DFT results

- lanthanum gallium garnet (La3Ga5O12) (space group P1, no. 1): r²SCAN density 6.54 g/cm³, cohesive energy 5.65 eV/atom
- BaRb2O2 (space group R-3m, no. 166): HSE calculated least direct gap 2.35 eV, calculated band gap with spin-orbit coupling 1.94 eV
- SnAl2O5 (space group Cmcm, no. 63): HSE calculated least direct gap 5.22 eV
- Al2InSb3 (space group C222, no. 21): r2SCAN+rVV10 calculated least direct gap 1.31 eV
- Sc2In(AsO4)3 (space group Imma): r²SCAN calculated band gap 3.88 eV
- NiBa3C6(0001) surface (space group P63/m, no. 176): r²SCAN (remark: on (0001), next to Ba and C) barrier to splitting gaseous H2 in r2SCAN 0.17 eV, barrier to splitting adsorbed H2 in r2SCAN 0.24 eV, transition-state energy for splitting H2 in r2SCAN 0.17 eV, energy of H2's fragments side by side in r2SCAN -0.30 eV
- Ti8Ga8O27S (space group P1, no. 1): HSE volume 12.9 Å³ per atom
- CdPa2O6 (space group P-31m): HSE magnetic moment 0.00 μB per atom
- Al2Ga2CuLiRb2S8 (space group C2/c, no. 15): r2SCANh calculated band gap 2.85 eV
- RhAuAl2 (space group Cmme): r²SCAN shear modulus 88 GPa, Young's modulus 226 GPa
- Hf2Si3S(010) surface (space group Cmcm, no. 63), slab: large: BEEF-vdW, on RPBE's structures adsorption energy of O by BEEF-vdW 0.96 eV
- calcium-ferrite-type CaGa2O4 (space group Pnma, no. 62): G₀W₀@r2SCAN (with r2SCAN's spin-orbit coupling added) calculated least direct gap by G0W0 with spin-orbit coupling 5.79 eV, calculated excess of the least direct gap over the band gap by G0W0 with spin-orbit coupling 0.13 eV
- Au17Zr36C18S (space group P-6m2, no. 187): r²SCAN density 9.37 g/cm³, energy above competing phases 83 meV/atom, cohesive energy 6.39 eV/atom, states at Fermi level 0.70 per eV per atom
- BaMgAl4CSe6 (space group F-43m): r²SCAN shear modulus 40 GPa, Young's modulus 101 GPa
- Sn2CdNiYb2(011) surface (space group Pmc21, no. 26): r²SCAN adsorption energy of H by r2SCAN -0.64 eV, adsorption energy of NH2 by r2SCAN -1.31 eV, adsorption energy of H less that of NH2 by r2SCAN 0.68 eV
- Sn2InCuCo2Ta2Ti (space group Imm2, no. 44): r²SCAN magnetic moment 0.00 μB per atom
- calcium orthostannate (Ca2SnO4) (space group Pbam, no. 55), neutral oxygen vacancy, in the oxygen-rich limit: r²SCAN formation energy 4.94 eV
- PtCa2(100) surface (space group Pnma, no. 62): r²SCAN surface energy 0.69 J/m²
- Ag15Cd4O20 (space group R3), neutral O vacancy: r²SCAN change of the net moment by a vacancy 0.00 μB
- Ni2Nb3Si (space group Fd-3m, no. 227): GGA-PBEsol magnetic moment 0.00 μB per atom
- SrLaZnNbO6 (space group P21), (011) surface: r²SCAN surface energy 1.13 J/m²
- AgBa8Li3Na4Te8F8 (space group P-42m, no. 111): r2SCAN+rVV10 volume 25.7 Å³ per atom
- delafossite copper scandium oxide (space group R-3m, no. 166): HSE calculated least direct gap 3.65 eV; vs experiment: optical gap 3.88 eV (3-layer polytype, powder, UV-vis absorption spectra)
- germania (GeO2) (space group Pbcn, no. 60): r²SCAN energy above competing phases 26 meV/atom